Calculated properties

| Compound | Symmetry | Theory | Calculated energy gap [eV] | expt. |
|---|---|---|---|---|
| tetragonal scheelite BiVO4 | - | DD-r2SCANH with spin-orbit coupling | 3.3 | - |
| YAlTe2Cl2 | P2/c, #13 | hybrid DFT (HSE06) | 3.1 | - |
| HgCdAs2P2 | C2221, #20 | hybrid DFT (HSE06) | 0.8 | - |
| SrCaAlVO6 | F-43m, #216 | G0W0 with spin-orbit coupling | 2.7 | - |
| K2Sn2S3 (potassium tin sulfide) | I213, #199 | hybrid DFT (HSE06) | 1.5 | - |
| Cr2MoCN2 | P63/mmc | DFT (r2SCAN) | 0.0 | - |
| PbGeTeSe | Pmn21, #31 | hybrid DFT (HSE06) | 0.6 | - |
| LaAcAl2O6 (lanthanum actinium aluminum oxide) | P4/mmm, #123 | hybrid DFT (HSE06) | 5.2 | - |
| AgBr | P4/nmm | hybrid DFT (HSE06) | 2.3 | AgBr (rock-salt, Fm-3m): band gap = 2.7 eV |
| Ti-V-Tc compound Ti2VTc | Fm-3m, #225 | DFT (r2SCAN) | 0.0 | - |
| ordered Sc0.5In0.5N | R-3m, #166 | hybrid DFT (HSE06) | 3.1 | - |
| Ti3TaFe2NiIrAs4 | P2221 | hybrid DFT (HSE06) | 1.1 | - |
| SnGeSi4 | P-3m1, #164 | hybrid DFT (HSE06) | 0.5 | - |
| monoclinic NaSbS2 | C2/c, #15 | G0W0 with spin-orbit coupling | 1.9 | band gap = 1.73 eV (monoclinic, powder, 300 K, UV-Vis diffuse reflectance) |
| ordered Zr0.5Ti0.5O2 | I41/a, #88 | r2SCAN+rVV10 | 3.6 | Zr0.5Ti0.5O2 (alloy, Pbcn): band gap = 3.65 eV (diffuse reflectance at room temperature) |
| BeTe (beryllium telluride) | P42/mnm, #136 | hybrid DFT (HSE06) | 2.7 | BeTe (F-43m): band gap = 2.8 eV (indirect) |
| MoSe2 (molybdenum selenide) | P31m, #157 | hybrid DFT (HSE06) | 0.6 | MoSe2 (P63/mmc): band gap = 1.06 eV (single crystal, indirect, photocurrent spectroscopy) |
| TiSi39C40 | Pmm2, #25 | hybrid DFT (HSE06) | 2.2 | - |
| MgV2S4 (magnesium vanadium sulfide) | Pnnm, #58 | hybrid DFT (HSE06) | 1.5 | - |
| La3SbO3 | Pnma, #62 | hybrid DFT (HSE06) | 1.2 | - |
| TlBi3Te2I6 | R-3m, #166 | HSE06 with spin-orbit coupling | 0.9 | - |
| Sr-Cu-Be compound SrCu2Be | R-3m, #166 | DFT (r2SCAN) | 0.0 | - |
| RbTlZnSiTe4 | C2/c, #15 | hybrid DFT (HSE06) | 1.7 | - |
| Ag3Sn2Ge3P6 | I-43m, #217 | hybrid DFT (HSE06) | 0.5 | - |
| Tl2SiF6 | Fm-3m | hybrid DFT (HSE06) | 6.0 | - |
| PbNb2O6 (lead niobium oxide) | C2/c, #15 | G0W0 with spin-orbit coupling | 4.4 | - |
| benitoite-type BaSi4O9 | - | hybrid DFT (HSE06) | 6.2 | - |
| La2O2Te | P-3m1 | hybrid DFT (HSE06) | 2.0 | - |
| 2H-MoTe2 | - | r2SCAN+D4 | 0.9 | band gap = 1.0 eV (2H, indirect, bulk) |
| weberite Ca2Sb2O7 | - | hybrid DFT (HSE06) | 3.9 | band gap = 4.02 eV |
| Mg4Zr13O30 | P-1 | DD-RSH-CAM with spin-orbit coupling | 6.7 | - |
| Ba2La4Mg3HfTa2O18 | P21/c, #14 | hybrid DFT (HSE06) | 5.8 | - |